First-principles data

crystal & symmetry & system & method & result & measured \\
\hline
Sr$_{4}$SeTe$_{2}$S & Cmmm, orthorhombic & - & r²SCAN+rVV10 & direction-averaged hole mass m$_{h}$ (harmonic mean) 0.416 mₑ; ΔH$_{mix}$ relative to Sr$_{4}$SeTe$_{3}$ (Cmmm) and Sr$_{4}$SeS$_{3}$ (Cmmm) 59.16 meV atom⁻¹ & - \\
chalcopyrite CuInS$_{2}$ & - & (001)-plane biaxial strain: -3% & DFT (PBEsol) & cell volume per atom 20.3 Å³ per atom & unstrained CuInS2 (I-42d): volume = 21.04 Å³/atom (diffraction) \\
intermetallic Li$_{2}$CdIn & F$\bar{4}$3m, cubic & - & AM05 & E$_{form}$ -0.30 eV per atom & - \\
RbK3Tl2I6 & C2 & - & r2SCAN meta-GGA & volumetric mass density 4.189 g/cm3; mean nearest-neighbour (NN) spacing 3.523 Å; lattice parameter a 8.730 Å; lattice constant b 15.15 Å; lattice parameter c 8.726 Å; ∠(a, c) of the conventional cell 109.4 deg & - \\
thallium magnesium gallium chloride TlMgGaCl$_{6}$ & P312, trigonal & - & DFT (PBEsol) & static relative permittivity 10.1 & - \\
intermetallic Nb$_{4}$V$_{3}$Mo$_{2}$ & P$\bar{3}$m1, trigonal & - & DFT (PBEsol) & bulk modulus B$_{0}$ 204 GPa & - \\
BaMgC$_{2}$O$_{6}$ & R$\bar{3}$, rhombohedral & - & r2SCAN meta-GGA & cell volume per atom 12.2 Å³ per atom & BaMgC2O6 (R32): volume = 12.19 Å³/atom (diffraction) \\
baddeleyite-type TaNO & - & (001)-plane biaxial strain: +1% & r2SCAN meta-GGA & distance from Ta to its farthest first-shell neighbor 2.184 Å; perpendicular strain ε$_{⊥}$ along the (001) normal -0.724 % & - \\